First-principles data

Q: What does hybrid DFT (HSE06) give for PbGe2Se3 in Cmc21?
A: The calculated minimum direct band gap is 1.23 eV.

Task: estimate the r2SCAN, for one domain at 0 K result for CuScS2 in P3m1.
Answer: absolute c-axis piezoelectric strain coefficient d_33 0.1 pC/N

Task: estimate the r2SCAN+rVV10 result for K3BaBiTe in P-6m2.
Answer: ρ_calc 4.25 g/cc and cohesive energy (E_coh) 2.72 eV per atom

Task: estimate the hybrid DFT (HSE06) result for Li5Ca4MgAs5 in R3m.
Answer: calculated minimum direct band gap 2.31 eV

Q: What does hybrid DFT (HSE06) give for SrPbO2 in R-3m?
A: The calculated minimum direct band gap is 2.56 eV.

Task: estimate the hybrid DFT (HSE06) result for AlZrF7 in Cmme.
Answer: calculated minimum direct band gap 7.95 eV

Task: estimate the r2SCAN, of the electrons alone, at long wavelengths result for NaBeAlN2 in P2/m.
Answer: refraction index 2.011 and birefringence δ 0.041

Q: What does DFT (r2SCAN) give for KTaSiS5 in P1?
A: The ε_inf is 5.97.

Task: estimate the isotropic Eliashberg theory in PBEsol result for LiZnGa in P-6m2.
Answer: superconducting critical temperature T_c from the isotropic Eliashberg equations 0.9 K

Task: estimate the hybrid DFT (HSE06) result for BeZnSn2Sb4 in I-4.
Answer: calculated minimum direct band gap 0.86 eV

Q: What does r2SCAN+D4 give for TiS3 in P21/m?
A: The net magnetic moment μ is 0.00 μB per atom.

Q: What does r2SCAN+rVV10 give for CsBaP in P63/mmc?
A: The net magnetic moment μ is 0.00 μB per atom.

Task: estimate the derived from a calculation of effective masses (r2SCAN on HSE06+D3's structure, without spin-orbit coupling) result for In2ZrS4Cl2 in P-3m1.
Answer: electron effective mass averaged in the layer plane from r2SCAN 0.58 m₀

Q: What does DFT (r2SCAN) give for SnPO3F in Cc?
A: The static dielectric constant κ is 5.7.

Q: What does optB86b-vdW give for SnI2 in Pmmn?
A: The calculated bandgap is 1.25 eV.
Measurements on SnI2 (C2/m) find an optical gap of 2.57 eV (the direct exciton band, at 13 K, by polarised reflectivity, on a single crystal).

Task: estimate the r2SCAN+rVV10 result for BaTl2Se in P4/mmm (spin polarisation off).
Answer: formation energy -1.09 eV per atom